Simulation summary

With DFT (r2SCAN), we obtain for ordered ZrIn0.8Al0.2 (P4/mmm, no. 123) an aluminum 3p occupation number per atom of 2.2 and an occupied Al 3p band centre relative to E_F of -2.57 eV.
Calculations on ullmannite-type IrSbSe (P213) with DFT (r2SCAN) yield a computed direct band gap deformation potential ∂E_g,dir/∂ln V of -1.17 eV and a bulk modulus under hydrostatic loading of 142 GPa.
With DFT (r2SCAN), we obtain for SnAuNi (F-43m, no. 216) a reflectivity at 450 nm of 59 %, a reflectivity at 550 nm of 57 %, a reflectivity at 633 nm of 59 % and a reflectivity at 650 nm of 61 %.
Calculations on PtNa3O4 (P2/c, no. 13) with DFT (r2SCAN) yield a cohesive energy per atom with spin-orbit coupling (SOC) of 3.78 eV/atom.
With r2SCAN+rVV10 shifted to the HSE06 gap, we obtain for RbPH (P1, no. 1) a refractive index in the long-wavelength limit of 1.86, a high-frequency dielectric constant of 3.46, a RI at 589 nm of 1.95, a Δn (long-wavelength limit) of 0.195, a birefringence at 589 nm of 0.248 and an Abbe number (ν_d) of 10.
Calculations on Cu3Pt2La (Cmmm, no. 65) with DFT (r2SCAN) yield a lanthanum 5d occupation number per atom of 2.1, an occupied La 5d band centre relative to E_F of -3.44 eV, a lanthanum 4f occupation number per atom of 0.2, an occupied La 4f band centre relative to E_F of -2.60 eV, a platinum 5d occupation number per atom of 9.1 and an occupied Pt 5d band centre relative to E_F of -3.46 eV.
With DFT (r2SCAN), we obtain for Cu2CaAs2 (P4/nmm, no. 129) a distance between the nearest copper and arsenic atoms of 2.36 Å and a distance between the nearest calcium and arsenic atoms of 3.13 Å.
With DFT (r2SCAN), we obtain for Cr5GaSe8 (F-43m, no. 216) a slope of ln(magnetic moment) vs. ln(volume) of 0.36 and a bulk modulus under hydrostatic loading of 75.8 GPa.
Calculations on CoLiAsO4 (Pnma, no. 62) with r2SCAN+U yield a m_h* (∥ b) of 2.0 m₀, a m*_h,∥c of 3.8 m₀ and a m*_h,a of 14 m₀.
Calculations on Zn4PdNiLa2 (Amm2, no. 38) with DFT (r2SCAN) yield a lanthanum 5d occupation number per atom of 2.7, an occupied La 5d band centre relative to E_F of -2.40 eV, a lanthanum 4f occupation number per atom of 0.2, an occupied La 4f band centre relative to E_F of -1.63 eV, a nickel 3d occupation number per atom of 9.0 and an occupied Ni 3d band centre relative to E_F of -1.82 eV.
Calculations on CrZrP (I4/mmm, no. 139) with DFT (r2SCAN) yield a distance between the nearest chromium and phosphorus atoms of 2.50 Å and a distance between the nearest zirconium and phosphorus atoms of 2.70 Å.
Calculations on Sc5YS6 (C2/m, no. 12) with DFT (r2SCAN) yield a mean Bader basin volume V_Bader of Y of 14.4 Å^3, a mean Bader basin volume V_Bader of Sc of 10.9 Å^3 and a mean Bader basin volume V_Bader of S of 25.0 Å^3.
In the lab, In4Rb2O7 (P-31m) shows a density of 6.13 g/cm³ (calculated from X-ray cell). Calculations on In4Rb2O7 (P-31m, no. 162) with DFT (r2SCAN) yield an energy above the ground-state hull of 13 meV atom⁻¹, a cohesive energy (E_coh) of 4.15 eV/atom and a ρ of 6.05 g/cm^3.
With DFT (r2SCAN), we obtain for Pd9Ti2Zr (P4/mmm, no. 123) an imaginary part of the interband dielectric function at 3 eV of 27 and an imaginary part of the interband dielectric function at 5 eV of 6.8.
Calculations on InMg2La8 (C2/m, no. 12) with DFT (r2SCAN) yield a g(E_F) of 1.04 per eV per atom.
Calculations on GaAu4Ag3 (I4/mmm, no. 139) with DFT (r2SCAN) yield an Ag 4d partial density of states at the Fermi level per eV per Ag atom of 0.037, an Au 5d partial density of states at the Fermi level per eV per Au atom of 0.083, a Ga 4s partial density of states at the Fermi level per eV per Ga atom of 0.13 and a Ga 4p partial density of states at the Fermi level per eV per Ga atom of 0.38.
Calculations on FeLa3O6 (Cmc21, no. 36) with r2SCAN+U yield a magnetic moment per atom of 0.50 Bohr magnetons per atom.
With r2SCAN+U shifted to the HSE06 gap, we obtain for FeTb2LiO6 (R-3, no. 148) a refractive index in the long-wavelength limit of 2.50, a high-frequency dielectric constant of 6.23, a RI at 589 nm of 2.76, a Δn (long-wavelength limit) of 0.019, a birefringence at 589 nm of 0.028 and a threshold energy for direct absorption of 1 per micrometer of 2.73 eV.
Calculations on Pu2CoHgO8 (Cmmm, no. 65) with hybrid DFT (HSE06) yield a computed electronic band gap of 1.91 eV.
When AlAgS2 (I-42d) is measured, the band gap is 3.13 eV (single crystal, room-temperature gap). Calculations on AlAgS2 (R-3m, no. 166) with hybrid DFT (HSE06) yield a computed E_g^dir of 3.17 eV and a computed band gap with SOC of 2.64 eV.
Calculations on Ga3Ti5Zr (P63/mcm, no. 193) with DFT (r2SCAN) yield a maximum spin moment within an atomic sphere of 0.95 Bohr magnetons, an average spin splitting within 1 eV below the valence band maximum of 0.020 eV, an avg. spin splitting (CBM to CBM + 1 eV) of 0.023 eV, a maximum current spin polarization of 0.0 % and an energy change from the most favourable altermagnetic order to the most favourable competing order of 0.3 meV per magnetic atom.
Calculations on CoV5 (Cmmm, no. 65) with DFT (r2SCAN) yield a ratio of absorption cross-section to particle volume for a small sphere suspended in water at wavelengths of 400 to 700 nm of 11 μm²/μm³ and a ratio of absorption cross-section to particle volume for a small sphere suspended in water at wavelengths of 700 to 1350 nm of 3.8 μm²/μm³.
With r2SCAN+rVV10, we obtain for CsTeSe3 (P21/c, no. 14) a distance between nearest selenium atoms of 2.37 Å, a distance between the nearest tellurium and selenium atoms of 2.63 Å and a distance between the nearest cesium and selenium atoms of 3.62 Å.
With DFT (r2SCAN), we obtain for Pd3MgSb (P2/m, no. 10) an imaginary part of the interband dielectric function at 0.5 eV of 48, an imaginary part of the interband dielectric function at 0.75 eV of 36, an imaginary part of the interband dielectric function at 1 eV of 37, an imaginary part of the interband dielectric function at 1.25 eV of 33, an imaginary part of the interband dielectric function at 1.5 eV of 26 and an imaginary part of the interband dielectric function at 2 eV of 17.
With r2SCAN+U, we obtain for Np2Rb5F12 (P-1, no. 2) an average Bader charge of Rb of 0.91 e, an average Bader charge of Np of 2.61 e and an average Bader charge of F of -0.81 e.
Calculations on SnAu2Te3 (P-3m1, no. 164) with hybrid DFT (HSE06) yield a computed electronic band gap of 0.00 eV.
With r2SCAN+rVV10, we obtain for BiZn2K2As (P-6m2, no. 187) a real relative permittivity (n² − k²) at 633 nm of 11 and a dielectric loss factor ε″ at 633 nm wavelength of 3.3.
With DFT (r2SCAN), we obtain for Rh4WLi3 (I4/mmm, no. 139) a reflectivity at 450 nm of 59 %, a reflectivity at 550 nm of 62 %, a reflectivity at 633 nm of 64 % and a reflectivity at 650 nm of 64 %.
Calculations on C16H10N4 (C2, no. 5) with r2SCAN+rVV10 shifted to the HSE06 gap yield a refractive index along the b axis at 589 nm of 1.74, a principal refractive index at 589 nm (axis inclined 19° to c) of 2.15 and a refractive index at 589 nm for light polarized at 34° to a of 2.29.
With r2SCAN+rVV10, we obtain for PuAlBa2S5 (Cmc21, no. 36) an energy above the ground-state hull of 34 meV atom⁻¹, a cohesive energy (E_coh) of 5.11 eV/atom, a ρ of 4.93 g/cm^3 and a DFT+SOC formation energy of -2.074 eV/atom.
With r2SCAN+U, we obtain for MnSiF6 (P21/c, no. 14) an elastic modulus c46 of -5.5 GPa.
Calculations on Au5Ga2Ge2 (C2/m) with DFT (r2SCAN) yield an imaginary part of the interband dielectric function at 3 eV of 9.5 and an imaginary part of the interband dielectric function at 5 eV of 5.0.